DFT results

trigonal As1 Hg1 O3 (space group P-31m); r2SCAN; vibrational contribution to the free energy at 50 K: 69 meV/atom; vibrational contribution to the free energy at 100 K: 66 meV/atom; vibrational contribution to the free energy at 200 K: 53 meV/atom; vibrational contribution to the free energy at 298 K: 33 meV/atom; vibrational contribution to the free energy at 600 K: -63 meV/atom; vibrational contribution to the free energy at 1000 K: -245 meV/atom
rhombohedral Ho1 S2 Tl1 (space group R-3m), valence-band holes; HSE06; thermoelectric power at 300 K and a carrier density of 1e+18 cm⁻³: 367 μV/K; thermoelectric power at 300 K and a carrier density of 1e+19 cm⁻³: 181 μV/K; thermoelectric power at 300 K and a carrier density of 1e+20 cm⁻³: 54 μV/K
orthorhombic Cd1 Cu2 Se2 Sn1 Te2 (space group Fmm2); r2SCAN+rVV10 (remark: without LO-TO splitting); highest-frequency Γ mode without LO–TO splitting: 212 cm-1
hexagonal Ni2 Si1 (space group P-62m); r2SCAN; phonon cutoff energy: 53 meV
rhombohedral In1 Pb1 Rh3 S2 (space group R-3m); HSE06 + SOC; intrinsic Seebeck coefficient at 300 K: -18 μV/K; intrinsic Seebeck coefficient at 600 K: -20 μV/K; intrinsic Seebeck coefficient at 900 K: -15 μV/K
orthorhombic Na2 O4 Se1 (space group Fddd); r2SCAN; average phonon frequency of the Na atoms: 180 cm-1; average phonon frequency of the Se atoms: 335 cm-1; average phonon frequency of the O atoms: 436 cm-1
Ti2Fe3Sb2 (space group R3m), at 300 K; r2SCAN; phonon frequency below which 50% of the heat is carried: 79 cm-1; phonon frequency below which 90% of the heat is carried: 187 cm-1
SrZnF4 (space group I41/a); r2SCAN; vibrational frequency with the highest IR intensity: 426 cm-1; intensity of the strongest IR band: 413 km/mol; sum of infrared (IR) band intensities: 1231 km/mol; highest infrared-active longitudinal optical mode frequency: 505 cm-1
hexagonal Co3 Sc2 Si1 (space group P63/mmc); r2SCAN; highest lattice vibrational frequency: 361 cm-1; ⟨ωph⟩: 212 cm-1; equivalent Debye temperature for the first phonon frequency moment: 407 K; width of the largest phonon bandgap: 9 cm-1; zero-point vibrational energy: 39.4 meV/atom; isochoric specific heat capacity (298 K): 0.463 J/g·K
rhombohedral Bi1 Si1 Te3 (space group R-3), at a temperature of 600 K; r2SCAN+rVV10; lattice thermal conductivity: 1.0 W/(m K); phonon thermal conductivity of the isotopically pure crystal: 1.0 W/(m K); lattice thermal conductivity of a polycrystal with 100 nm grains: 0.79 W/(m K); phonon thermal diffusivity: 0.86 mm²/s; volumetric heat capacity at constant volume: 1.21 MJ/(m³ K); anharmonic linewidth/frequency (heat-capacity-weighted, %): 3.9
TaMnCoGa (space group F-43m); r2SCAN; elastic constant C11: 390 GPa; elastic constant C12: 156 GPa; elastic constant C44: 144 GPa
CaZn2P2 (space group P-3m1), electrons; HSE06 + SOC; thermoelectric power at 300 K and a carrier density of 1e+18 cm⁻³: -516 μV/K; thermoelectric power at 300 K and a carrier density of 1e+19 cm⁻³: -320 μV/K; thermoelectric power at 300 K and a carrier density of 1e+20 cm⁻³: -141 μV/K; thermoelectric power at 300 K and a carrier density of 1e+21 cm⁻³: -39 μV/K
reidite (ZrSiO4) (space group I41/a), at a temperature of 300 K; r2SCAN; lattice thermal conductivity: 16 W/(m K); phonon thermal conductivity of the isotopically pure crystal: 17 W/(m K); lattice thermal conductivity of a polycrystal with 100 nm grains: 9.9 W/(m K); phonon thermal diffusivity: 5.9 mm²/s; volumetric heat capacity at constant volume: 2.76 MJ/(m³ K); anharmonic linewidth/frequency (heat-capacity-weighted, %): 0.84; vs expt.: ZrSiO4 (zircon, I41/amd): thermal conductivity = 5.02 W/(m K) (ceramic, 298 K)
tetragonal Cu4 Si1 (space group I4/m); r2SCAN; a-axis plasma energy: 7.7 eV; plasma frequency ωp along c: 7.3 eV
C10H12S4 (space group P-1); r2SCAN+rVV10; vibrational contribution to the free energy at 50 K: 202 meV/atom; vibrational contribution to the free energy at 100 K: 201 meV/atom; vibrational contribution to the free energy at 200 K: 194 meV/atom; vibrational contribution to the free energy at 298 K: 184 meV/atom; vibrational contribution to the free energy at 600 K: 131 meV/atom; vibrational contribution to the free energy at 1000 K: 23 meV/atom
orthorhombic In1 S1 (space group Pnnm), electrons in the conduction band; PBEsol on HSE06 bands; drift mobility at 300 K: 100 cm² V⁻¹ s⁻¹; weighted mobility μw at 300 K: 55 cm² V⁻¹ s⁻¹; diffusion coefficient D at 300 K: 2.6 cm²/s; transport lifetime τtr at 300 K: 22 fs; percentage of resistivity due to acoustic-phonon scattering, rounded to the nearest 5 percent: 10; m*_cond(300 K): 0.39 m0
Zn2SnSiN4 (space group I-4); r2SCAN; average volume per atom: 11.8 Å³ per atom
anticotunnite Li2O; r2SCAN; frequency of the strongest Raman-active phonon: 405 cm-1; percentage contribution of the strongest mode to the total integrated Raman intensity: 15; scattering efficiency of the strongest Raman line: 7.2 ×10⁻⁹ per cm per sr; differential Raman cross section per unit volume summed over all lines: 50 ×10⁻⁹ per cm per sr; mean optical dielectric constant: 2.87; vs expt.: Li2O (Fm-3m): electronic permittivity = 2.68 (infrared reflectivity)
monoclinic Ba2 Ge1 Se2 Te2 (space group P21/m); r2SCAN+rVV10 and r2SCAN; vibrational frequency with the highest IR intensity: 239 cm-1; intensity of the strongest IR band: 212 km/mol; sum of infrared (IR) band intensities: 1011 km/mol; highest infrared-active longitudinal optical mode frequency: 281 cm-1
tetragonal Al2 S2 Se1 (space group I41md), electrons in the conduction band; HSE06 + SOC; maximum PF/τ at 300 K: 2.5 ×10¹⁰ W/(m K² s); maximum PF/τ at 600 K: 8.7 ×10¹⁰ W/(m K² s); maximum PF/τ at 900 K: 17 ×10¹⁰ W/(m K² s)
hexagonal Pt2 Te1 (space group P63/mmc); r2SCAN; highest lattice vibrational frequency: 192 cm-1; ⟨ωph⟩: 115 cm-1; equivalent Debye temperature for the first phonon frequency moment: 220 K; width of the largest phonon bandgap: 0 cm-1; zero-point vibrational energy: 21.3 meV/atom; isochoric specific heat capacity (298 K): 0.140 J/g·K
orthorhombic S5 Sn1 Tb2 (space group Pbam), valence-band holes; HSE06; thermoelectric power at 300 K and a carrier density of 1e+18 cm⁻³: 542 μV/K; thermoelectric power at 300 K and a carrier density of 1e+19 cm⁻³: 346 μV/K; thermoelectric power at 300 K and a carrier density of 1e+20 cm⁻³: 166 μV/K; thermoelectric power at 300 K and a carrier density of 1e+21 cm⁻³: 66 μV/K
LaHfSbO6 (space group P312); r2SCAN; vibrational frequency with the highest IR intensity: 432 cm-1; intensity of the strongest IR band: 3070 km/mol; sum of infrared (IR) band intensities: 7931 km/mol; highest infrared-active longitudinal optical mode frequency: 683 cm-1
tetragonal Ni2 Sb1 Sn1 Ti2 (space group I-42d), at a temperature of 300 K; r2SCAN; 50% thermal conductivity accumulation frequency at 100 nm grain size: 83 cm-1; 90% thermal conductivity accumulation frequency at 100 nm grain size: 197 cm-1
orthorhombic F4 K1 Sm1 (space group Pnma), at a temperature of 300 K; r2SCAN; 50% thermal conductivity accumulation frequency at 100 nm grain size: 67 cm-1; 90% thermal conductivity accumulation frequency at 100 nm grain size: 162 cm-1
trigonal Ga1 In1 S1 Se1 (space group P-3m1), at a temperature of 600 K; r2SCAN+rVV10; median phonon MFP for thermal transport: 35 nm; median phonon group velocity (heat-carrying modes): 1.9 km/s; median τph (heat carriers): 16 ps
monoclinic Ba1 Ca4 Se5 (space group C2/m), at a temperature of 600 K; r2SCAN+rVV10; phonon frequency below which 50% of the heat is carried: 51 cm-1; phonon frequency below which 90% of the heat is carried: 117 cm-1
γ-Ca2GeO4, valence-band holes; HSE06 + SOC; thermoelectric power at 600 K and a carrier density of 1e+18 cm⁻³: 791 μV/K; thermoelectric power at 600 K and a carrier density of 1e+19 cm⁻³: 593 μV/K; thermoelectric power at 600 K and a carrier density of 1e+20 cm⁻³: 395 μV/K; thermoelectric power at 600 K and a carrier density of 1e+21 cm⁻³: 201 μV/K
zinc-blende CdS; r2SCAN; effective LO phonon energy ħω_LO: 36 meV
Ag2TiTeO6 (space group R3), holes; HSE06 + SOC; thermoelectric power at 300 K and a carrier density of 1e+18 cm⁻³: 767 μV/K; thermoelectric power at 300 K and a carrier density of 1e+19 cm⁻³: 569 μV/K; thermoelectric power at 300 K and a carrier density of 1e+20 cm⁻³: 371 μV/K; thermoelectric power at 300 K and a carrier density of 1e+21 cm⁻³: 178 μV/K
hexagonal Al1 Fe1 La3 S7 (space group P63); r2SCAN and HSE06; high-frequency dielectric constant ε∞: 6.14; ionic contribution to the dielectric constant: 11.6; index of refraction (n): 2.48; birefringence Δn: 0.003; reflectivity below the band gap: 0.181; electronic contribution to the polarizability: 41.3 Å³ per formula unit
orthorhombic Au3 O2 Rb5 (space group Pbam); r2SCAN+rVV10; RMS atomic displacement (O, a axis, 298 K): 0.124 Å; root-mean-square displacement of oxygen atoms along b at 298 K: 0.118 Å; √⟨u_c²⟩ of O at 298 K: 0.130 Å